Simulation summary

Within PBEsol+D3, the (001) surface of InGaAlN3 [P21] (9.8 Å film) is found to have an electron affinity (EA) of 4.51 eV.
Within HSE06, Mg_{Si} (site 1 of 8) in GeSi4 [No. 8] (1-in-24 replacement) (remark: doubtful) is found to have a total spin magnetic moment of the cell of 0.500 Bohr magnetons and a largest atomic spin magnetic moment of 0.096 Bohr magnetons.
cobalt [No. 225] was studied in r2SCAN, where its density of states N(E) averaged over approximately EF ± 0.2 eV equals 0.657 states/eV per atom, its average vF equals 5.418 10⁵ m/s, its spin polarisation of the electronic states near the Fermi level equals -62.37 % and its largest atomic spin magnetic moment equals 1.942 Bohr magnetons. As measured, Co (cubic close-packed (fcc), nanocrystalline, Fm-3m) has an ordered moment of 1.8 μB (film, 21.6 nm, for Co, 300 K, SQUID magnetometry).
Within r2SCAN+D3(BJ), the (11-20) surface of NaCuCl2 [No. 156] (8.1 Å thick film) is found to have a surface energy γ of 0.17 J/m².
TiCrP [No. 189] was studied in PBEsol, where its E_form equals -1.05 eV atom⁻¹.
Within HSE06@PBE, the (110) surface of antifluorite Li2S [Fm-3m] (10.1 Å film) is found to have an electron affinity (EA) of 1.72 eV.
Within LDA, the (110) surface of CsCl-type cesium iodide [No. 221] (15.9 Å thick film) is found to have an electron affinity (EA) of 1.79 eV. Measurements on CsI (Pm-3m) find an electron affinity of 0.1 eV.
Within PET-OMAD-S (machine-learned potential), Hg4Zn2SeS2Te3 [No. 6] is found to have a cell volume per atom of 28.0 Å^3/atom.
Within HSE06@PBE, a freestanding sheet of γ-indium monoselenide (1 monolayer) is found to have an E_vac − E_VBM of 6.44 eV.
Within AM05, a sheet of YCI is found to have a work function of 4.32 eV.
Within RPBE, the (100) surface of FeNiB2 [No. 31] (7.7 Å thick film) (remark: doubtful) is found to have a density of states N(E) averaged over approximately EF ± 0.2 eV of 0.467 states/eV per atom.
Ge substituting for Ga in Hf5Ga3 [P63/mcm] (8.33% Ge) was studied in optB88-vdW, where its density of states N(E) averaged over approximately EF ± 0.4 eV equals 0.639 states/eV per atom.
A freestanding sheet of 1T-titanium diselenide (1 monolayer) was studied in optB88-vdW, where its density of states N(E) averaged over approximately EF ± 0.2 eV equals 0.282 states/eV per atom.
α-calcium pentafluoroaluminate was studied in PBEsol, where its calculated largest energy gap near the Fermi level equals 7.055 eV and its calculated occupied-unoccupied gap equals 7.055 eV.
Within PBEsol, the (110) surface of zirconium disilicide [No. 70] (6.6 Å thick film) is found to have a density of states N(E) averaged over approximately EF ± 0.2 eV of 0.584 states/eV per atom.
Bi_{Pd} in Ag2PdO2 [No. 12] (1-in-7 replacement) was studied in rSCAN (remark: doubtful: it includes the strain energy of another functional's geometry), where its substitution energy E_sub equals 0.24 eV.
The (100) surface of TiMoN [No. 119] (6.4 Å thick film) was studied in PBE, where its surface energy γ equals 1.82 J/m².
CsKH2F4 [No. 97] was studied in PBE, where its me* equals 0.52 m_0.
SrZn2Sb2 [No. 164] was studied in PBEsol, where its E_form equals -0.46 eV atom⁻¹.
A sheet of MoSSe (under +1% of biaxial strain in its plane) was studied in PBEsol, where its a-axis lattice constant equals 3.232 angstrom and its vertical distance between the top and bottom atoms equals 3.202 angstrom.
The (10-10) surface of hcp aluminum (4.9 Å thick film) was studied in PW91 (remark: doubtful: it includes the strain energy of another functional's geometry), where its surface energy γ equals 0.69 J/m². In the lab, Al (Fm-3m) shows a mean surface energy of 0.98 J/m² (solid-vapor surface).
A freestanding sheet of NbWS4 [No. 8] (2L) was studied in PBE+D3(BJ), where its mean NN distance equals 2.419 angstrom, its vertical distance between the top and bottom atoms equals 9.076 angstrom and its mean interlayer distance equals 5.918 angstrom.
Within PBEsol, the (010) surface of cotunnite (lead chloride) [No. 62] (9.0 Å thick film) is found to have a mean NN distance of 2.762 angstrom, a slab thickness between the outermost nuclei of 7.825 angstrom and a shortest interatomic distance d_min of 2.708 angstrom.
Within PET-OMat-S (machine-learned potential), W2Mo3 [C2/m] is found to have an E_form of -0.01 eV atom⁻¹.